Simulation summary

1. CdZnTe2 [P3m1]: DFT (PBEsol) lattice constant a 4.424 Å, unit-cell parameter c 7.332 Å, ρ 5.786 g/cm3, mean nearest-neighbour distance 2.682 Å
2. Na2TaNbO6 [P4/m]: DFT (PBE) incompressibility 136 GPa
3. YSc4GaN6 [Cmmm], (010) biaxial strain, ε = +0.8%: PET-MAD-S 1.6 (machine-learned potential) average volume per atom 11.8 Å³ per atom
4. CsBaBr3 [Pnma]: HSE06@PBE calculated band-gap energy 5.63 eV
5. HfZrGe2O8 [I-4], uniaxially strained by +1% along [110], zero transverse strain: PET-MAD-S 1.6 (machine-learned potential) elastic strain energy 1.354 meV atom⁻¹, σ (uniaxial, tension positive) 4.063 GPa
6. AlGa3O6 [Cm], (010) biaxial strain, ε = +2%: PBE0@PBE calculated smallest direct gap 5.016 eV [experiment: Al0.5Ga1.5O3 (alloy, monoclinic beta, C2/m): band gap 5.15 eV (film, XPS energy loss onset)]
7. VFeS2F2 [Pmm2]: rev-vdW-DF2 lattice constant a 3.109 Å, b-axis lattice constant 4.637 Å, unit-cell parameter c 5.993 Å, ρ 4.016 g/cm3, mean nearest-neighbour distance 2.111 Å, smallest first-neighbour distance of sulfur 2.275 Å
8. wurtzite boron phosphide: DFT (PBE) average volume per atom 11.7 Å³ per atom [experiment: BP (F-43m): volume 11.77 Å³/atom (diffraction)]
9. CeMg2Si2-type BaPd2As2: DFT (r2SCAN) formation energy per atom -0.86 eV per atom
10. SnGe [P63mc]: DFT (r2SCAN) energy relative to the F222 phase -240.4 meV atom⁻¹
11. Mn2CoPd [P4/mmm], +2% uniaxial strain along [001]: DFT (PBEsol) magnetic moment 2.25 Bohr magnetons per atom
12. wurtzite zinc selenide [P63mc], under 2 GPa pressure: DFT (PBE) effective mass of electrons 0.10 m_0 [experiment: ZnSe (zincblende, F-43m) at ambient pressure: electron mass 0.14 m_e]
13. GaAl3O6 [Pm]: mBJ effective mass of electrons 0.55 m_0
14. strontium titanate [Amm2]: hybrid DFT (HSE06) calculated band-gap energy 3.42 eV [experiment: SrTiO3 (perovskite): band gap 3.2 eV (n-type anode, band-gap light photon energy)]
15. HfZrTi2Se8 [Pm]: PBE0 (remark: doubtful: the step to a band edge, which was taken from another method's bands, may not hold here) calculated band-gap energy 1.55 eV
16. NiAs-type titanium monosulfide: DFT (PBEsol) DOS near E_F (about ±0.2 eV) 0.568 states/eV per atom
17. K3Sb [P63/mmc], +2% biaxial strain in the (0001) plane, other dimensions held: SevenNet-l3i5 (machine-learned potential) wavenumber of the lowest-lying optical phonon at the Brillouin zone centre (negative if imaginary) 29.96 cm-1
18. PbSiGe2 [P3m1], under 6 GPa pressure: DFT (PBE) average volume per atom 24.6 Å³ per atom
19. perovskite cesium calcium fluoride: DFT (PBEsol) Voigt–Reuss–Hill shear modulus 29.46 GPa, Hill-averaged Young's modulus 74.77 GPa, second-order elastic constant C11 109.0 GPa, second-order elastic constant C12 26.47 GPa, second-order elastic constant C44 23.45 GPa [experiment: shear modulus 30.6 GPa (Voigt average of measured elastic constants), C11 102 GPa, C12 25.3 GPa, C44 25.5 GPa]
20. Ta2NbW3 [Cmmm], (001) biaxial strain, ε = -1%: DFT (r2SCAN) distance from Ta to its farthest first-shell neighbor 2.795 Å, lattice strain perpendicular to the (001) planes 1.284 %
21. B1 neodymium monosulfide, +1.2% strain applied along the [001] axis: PBEsol+U DOS near E_F (about ±0.2 eV) 0.523 states/eV per atom, average v_F 6.934 10⁵ m/s, spin polarization around the Fermi energy 25.77 %, largest on-site spin moment 2.946 Bohr magnetons, elastic strain energy 2.115 meV atom⁻¹, σ (uniaxial, tension positive) 2.534 GPa
22. SnSiO4 [Cc]: rigid-ion Morse (force field) (remark: doubtful: it relaxed to a cell whose proportions differ from the given one's by over 8%) average volume per atom 16.5 Å³ per atom
23. PbFCl-type yttrium oxychloride: PBEsol0 calculated band-gap energy 7.02 eV
24. cubic gallium antimonide, (001) biaxial strain, ε = +1%: DFT (PBE) (remark: without LO-TO splitting) highest-frequency Γ mode without LO–TO splitting 211 cm-1 [experiment: GaSb (F-43m): highest zone-centre phonon 226 cm⁻¹ (by Raman scattering, on a bulk sample)]